Task: estimate the rigid-ion Morse (force field) result for strontium zirconate (R3m, no. 160) (remark: doubtful).
Answer: volume 14.4 Å³/atom
Measurements on SrZrO3 (Pnma) find a volume of 13.79 Å³/atom (diffraction).

Task: estimate the PW91 result for a sheet of TaWS2Se2 (+1% biaxial strain in its plane).
Answer: density of states within about 0.2 eV of the Fermi level 0.440 states/eV per atom

Q: What does SCAN give for WReSe4 (P-6m2, no. 187)?
A: The net moment is 0.16 μB/atom.

Task: estimate the GGA-PBEsol result for NbW2CN2 (P-6m2, no. 187).
Answer: lattice constant a 2.898 Å, lattice constant c 8.514 Å, density 13.42 g/cm³, mean distance to the nearest neighbour 2.186 Å, shortest distance from W to its first shell of neighbours 2.178 Å and longest distance from W to its first shell of neighbours 2.182 Å

Q: What does DFT-LDA give for SnSiGe2 (P63mc, no. 186) ((0001) biaxial strain, ε = -1.6%)?
A: The computed band gap is 0.00 eV.

Task: estimate the SevenNet-0 (machine-learned potential) result for Zr3N2O3 (Cmcm) (-1.2% biaxial strain in the (001) plane).
Answer: energy relative to the unstrained cell 3.965 meV/atom and mean in-plane stress, positive in tension -3.602 GPa

Q: What does GGA-PBE give for a two-dimensional (2D) nanosheet of hafnium ditelluride (biaxial in-plane strain ε = +1%)?
A: The density of states within about 0.2 eV of the Fermi level is 0.199 states/eV per atom, the energy relative to the unstrained cell is 1.381 meV/atom and the mean in-plane stress, positive in tension is 0.559 N/m.

Q: What does GGA-PBEsol give for Ga6PNAs3Sb (Cm, no. 8) ((010) biaxial strain, ε = -1%)?
A: The density of states within about 0.4 eV of the Fermi level is 0.086 states/eV per atom.

Task: estimate the GW (G₀W₀@PBE) result for rutile GeO2 (P42/mnm).
Answer: computed smallest direct gap 2.757 eV
In experiments on it, the band gap is 4.6 eV (rutile, single crystal, spectroscopic ellipsometry).

Task: estimate the PET-MAD-S 1.6+D3(BJ) (machine-learned potential) result for AlGa3O6 (Cm, no. 8) (under biaxial strain of +1.5% in the (001) plane, other dimensions fixed).
Answer: energy relative to the unstrained cell 6.171 meV/atom and mean in-plane stress, positive in tension 6.301 GPa

Q: What does r²SCAN give for Li2Pt4BiAsO8 (P4mm, no. 99)?
A: The hole mass (harmonic mean over directions) is 0.590 m_e.

Task: estimate the GGA-PBEsol result for lithium thiogallate (R-3m, no. 166).
Answer: bulk modulus 62 GPa

Task: estimate the GGA-PBE result for CaPbHfTiO6 (I-4, no. 82) ((110) biaxial strain, ε = +1%).
Answer: volume 13.0 Å³/atom

Task: estimate the r²SCAN result for alpha-quartz-type carbon dioxide.
Answer: density 3.402 g/cm³, mean distance to the nearest neighbour 1.394 Å, lattice constant a 4.026 Å, lattice constant c 4.592 Å and shortest distance from C to another atom 1.394 Å
In experiments on CO2 (cubic, Pa-3), the density is 1.56 g/cm³ (194 K).

Q: What does PBE+U give for LiBaNiF6 (P-31c, no. 163)?
A: The energy of formation is -3.01 eV/atom.

Q: What does MEAM (force field) give for silicon carbide (R-3m, no. 166) (uniaxial [11-20] strain of -0.8%)?
A: The energy relative to the unstrained cell is 0.762 meV/atom and the uniaxial stress, positive in tension is -3.124 GPa.

Q: What does rSCAN give for Zr2CuZnSi4 (P-4m2, no. 115) (remark: doubtful: it includes the strain energy of another functional's geometry)?
A: The energy of formation is -0.53 eV/atom.

Q: What does AM05 give for RbBr (Fm-3m) (on the lattice of RbI)?
A: The mean electron mass is 0.44 m_e.

Task: estimate the r²SCAN result for MoSSe (P-6m2, no. 187) (under biaxial strain of -2.25% in the (0001) plane, other dimensions fixed).
Answer: computed band gap 0.87 eV
Experiment gives MoSSe (Janus 1H monolayer, P3m1) an optical gap of 1.75 eV (monolayer, 77 K, photoluminescence).

Q: What does MACE-MPA-0 (machine-learned potential) give for AlGaCO (R3m, no. 160) (remark: without LO-TO splitting)?
A: The top optical phonon is 659 cm-1.

Task: estimate the GGA-PBE result for stishovite (silica).
Answer: density 4.087 g/cm³, mean distance to the nearest neighbour 1.782 Å, lattice constant a 4.249 Å, lattice constant c 2.704 Å and mean distance from the Si site to its 6 nearest neighbours 1.803 Å
Experimentally, SiO2 (P42/mnm) has a density of 4.3 g/cm³ (stishovite) and a = 4.179, c = 2.665 Å (powder).

Task: estimate the GGA-PBEsol result for K2As2SnS6 (P-3).
Answer: lowest optical phonon at the zone centre (negative if imaginary) 49.33 cm⁻¹, mean electronic relative permittivity 6.305 and long-wavelength refractive index (mean over directions) 2.511

Task: estimate the MACE-MPA-0 (machine-learned potential) result for VTaCSi (R3m, no. 160) ((0001) biaxial strain, ε = +1.2%).
Answer: volume 13.1 Å³/atom

Q: What does GGA-PBEsol give for KAgF2 (P-3m1, no. 164)?
A: The volume is 16.4 Å³/atom.

Q: What does rev-vdW-DF2 give for Lu4Se3S (Pm-3m, no. 221)?
A: The energy of formation is -1.71 eV/atom.

Task: estimate the r²SCAN result for Mo4RuCo (R-3m) (at 6 GPa).
Answer: density of states within about 0.2 eV of the Fermi level 1.176 states/eV per atom

Q: What does GW (G₀W₀@LDA) give for MoSeTe (P-6m2, no. 187) (remark: doubtful)?
A: The computed band gap is 1.11 eV.

Task: estimate the GGA-PBE result for Pr3Co6Cd2 (Im-3m).
Answer: volume 18.4 Å³/atom

Task: estimate the HSE06@PBE result for kyanite (Al2SiO5) (P-1).
Answer: computed band gap 7.73 eV
When Al2SiO5 (P-1) is measured, the band gap is 9.4 eV (kyanite, 300 K, normal-incidence specular reflectance).

Task: estimate the optB88-vdW result for Ag2PtSn (F-43m, no. 216).
Answer: density of states within about 0.2 eV of the Fermi level 0.353 states/eV per atom and mean Fermi velocity 9.334 10⁵ m/s

Task: estimate the rigid-ion Morse (force field) result for Ba2SrTi3O9 (P3m1, no. 156) (uniaxial [1-100] strain of -1%) (remark: doubtful).
Answer: volume 12.5 Å³/atom

Q: What does MS2 give for Re6InGeC2 (P4/mmm, no. 123) (remark: doubtful: it includes the strain energy of another functional's geometry)?
A: The energy of formation is 0.58 eV/atom.